ordered BaHf0.5Ti0.5Se3 (Cm, #8) | r2SCAN+rVV10 | total magnetic moment per atom 0.00 μB per atom
AsHBr2 (P21, #4) | r2SCAN+D4 | total magnetic moment per atom 0.00 μB per atom
Cs4Mn3Br12 (Cmmm, #65) | r2SCAN+U | E_f -1.49 eV/atom
Zr9O (C2/m) | PBEsol | average volume per atom 20.5 Å3/atom
BaAs2O6 (C2/c, #15) | HSE06 | theoretical bandgap 5.00 eV
Nb2CoB2 (P4/mbm) | r²SCAN | E_f -0.66 eV/atom
LuNiSi3 (Cmmm) | r²SCAN | total magnetic moment per atom 0.00 μB per atom
Ni2MnBr6 (P-31m, #162) | r2SCAN+U (remark: the magnetic order is undecided) | max. atomic moment 4.55 μB | Js 0.00 T | energy advantage of parallel spin alignment over the best alternative arrangement -3 meV per magnetic atom
glaserite-type K3ScV2O8 | r2SCAN+rVV10 | average volume per atom 14.9 Å3/atom; vs measured: volume = 15.36 Å³/atom (293 K, diffraction)
NbC10F5 (Cmmm) | r2SCAN+rVV10 | volumetric mass density 2.12 g/cm³ | formation energy with respect to competing phases 73 meV per atom | atomisation energy per atom 6.71 eV/atom | N(EF) 0.20 per eV per atom
Y2CrVO8 (F222, #22) | r2SCAN+U (remark: the magnetic order is undecided) | max. atomic moment 0.78 μB | Js 0.07 T | energy advantage of parallel spin alignment over the best alternative arrangement 1 meV per magnetic atom
BaMgO2 (P3121, #152) | HSE06 | E_f -2.63 eV/atom
Ag3Zn4Fe3S10 (Pmm2, #25) | r²SCAN | max. atomic moment 3.40 μB | Js 0.00 T | unsigned degree of spin polarisation at EF 0.0 % | energy advantage of parallel spin alignment over the best alternative arrangement -359 meV per magnetic atom
Li2MnSiO4 (P1, #1) | r2SCAN+U | max. atomic moment 4.05 μB | Js 0.00 T | energy advantage of parallel spin alignment over the best alternative arrangement -34 meV per magnetic atom
Gd2OCl4 (P21/m, #11) | r²SCAN | average volume per atom 23.1 Å3/atom
LiNiO2 (P2/c, #13) | r2SCAN+U | max. atomic moment 1.67 μB | Js 0.00 T | energy advantage of parallel spin alignment over the best alternative arrangement -4 meV per magnetic atom